Simulation summary

r²SCAN gives MnWO5 in P4/n, no. 85 a largest local spin magnetic moment μ_spin of 2.880 μB.
rSCAN predicts that B1 rubidium iodide (at a pressure of 3 GPa) has a volume per atom of 42.5 Å3/atom. When RbI (Fm-3m) at ambient pressure is measured, the volume is 49.21 Å³/atom (diffraction).
r²SCAN predicts that SiGa in Pm-3m, no. 221 has a calculated VBM–CBM gap of 0.00 eV.
PET-MAD-S 1.6 (machine-learned potential) gives CuZr in Pm-3m, no. 221 a relative energy E_rel (reference: Cm structure) of 51.65 meV atom⁻¹.